DFT results

SrCaF (P4/nmm), (203) surface | DFT (r2SCAN) | surface formation energy 0.47 J/m2
Ca4(O2)F6 (P63/mmc), element: O, hole: whole | r2SCAN, with a whole hole | first inflection point of the O K-edge with a full core hole 531.5 eV | O K-edge first-peak energy with a full core hole 531.8 eV | cross-section σ at the first oxygen K-edge NEXAFS peak with a full 1s hole 4.239 Mb | O K-edge XANES main peak position with a full core hole 531.8 eV
BeHfN2 (P3m1) | DFT (r2SCAN) | ρ 8.61 g/cm3 | formation energy ΔE_cp relative to the most competing phases 154 meV/atom | atomization energy per atom 6.38 eV atom⁻¹
V7WO16 (Fmmm) | DFT (r2SCAN) | heat of formation -2.59 eV atom⁻¹
RaIn4Te7 (Pc) | DFT (r2SCAN) | heat of formation -0.73 eV atom⁻¹
NiB (Cmcm) | G0W0 from r2SCAN | excited-electron lifetime at 2 eV from one-shot GW 7.8 fs | G0W0 electron inelastic scattering length at 2 eV 3.6 nm | G0W0 electron inelastic scattering length at 5 eV 1.6 nm | G0W0 hole lifetime at 2 eV 8.9 fs | hole λ_inel (2 eV, G₀W₀) 1.3 nm
RuSbAs (Pmn21) | r2SCAN+rVV10 | ρ 8.70 g/cm3 | formation energy ΔE_cp relative to the most competing phases 27 meV/atom | atomization energy per atom 4.54 eV atom⁻¹ [experiment: RuSbAs (loellingite, Pnnm): density = 8.45 g/cm³ (298 K)]
Ge(SeO3)2 (P-3) | DFT (r2SCAN) | ion-clamped dielectric constant (r²SCAN) 3.52
chromium diboride (CrB2) (P63/mmc) | DFT (r2SCAN) | mean atomic volume 8.0 A^3/atom [experiment: CrB2 (P6/mmm): volume = 7.82 Å³/atom (diffraction)]
WNiB (Cmcm) | DFT (PBEsol) | mean atomic volume 10.3 A^3/atom
Ti3B4C (P63/mmc) | DFT (r2SCAN) | compression modulus 257 GPa
Mg4As2Te (Fd-3m), (311) surface | DFT (r2SCAN) (remark: perhaps lowered by a distortion) | surface formation energy 0.68 J/m2